Computed values

formula, symmetry, case, method, remark, CBM depth below vacuum [eV], measured
Mg2TaN3, C2/c, "(110) surface, 9.9 Å film", r2SCAN meta-GGA, -, 2.13, -
Li5CuO4, -, "thin (100)-oriented layer, thickness ≈ 10 Å, indices referred to the ordered cell, Na substituted for the outermost Li", r2SCAN meta-GGA, -, 1.08, -
Zr2N2O, "C2/m, #12", "(0 1 0) surface plane, 8.5 Å thick", HSE06 hybrid DFT, -, 2.65, -
MgCd2Cl6, -, "V_Cl^0 defect (next to 3 Cd) in a sheet, supercell of 27 atoms", MS1, doubtful, 4.67, -
K2CaBr4, -, "thin (100)-oriented layer, thickness ≈ 12 Å, indices referred to the ordered cell, I substituted for the outermost Br", HISS+SOC, -, 1.53, -
germanium monosulfide, "P63mc, #186", "2D slab, 3L", rVV10, doubtful: the smearing may have much effect on the result, 6.04, GeS (Pnma): electron affinity = 4.11 eV (photoemission ionisation energy minus band gap)
Hg2ZnSTe2, "I-4m2, #119", "(1 0 0) surface plane, 10.9 Å thick", DFT (PBEsol), -, 4.45, -
InGa4Sb5, "I-4, #82", "(1 0 0) surface plane, 19.6 Å thick", HSE06 hybrid DFT, -, 3.79, -